When Hg2Cd2MgSe5 in Imm2, orthorhombic is calculated with r2SCAN, the lowest zone-centre optic mode frequency (negative when imaginary) is 16.96 cm⁻¹ and the Tr(κ_L)/3 at 300 K with zero isotopic mass variance is 1.004 W/(m·K).
When Ga4BP4Sb in R3m, rhombohedral (pressure: 9 GPa) is calculated with r2SCAN+SOC, the density of states within about 0.2 eV of the Fermi energy is 0.107 states/eV per atom.
In experiments on CeO2 (Fm-3m), the highest zone-centre phonon is 464 cm⁻¹ (cubic fluorite, ceramic, 300 K, Raman scattering). We ran PET-OMat-S+D3(BJ) (machine-learned potential) on ceria (CeO2) in Fm-3m (remark: without LO-TO splitting) and found that its maximum zone-center phonon frequency (no LO-TO splitting) is 429 cm⁻¹.
When Ba2MgInZn2Ga4 in C222 is calculated with HISS, the calculated energy gap is 0.00 eV.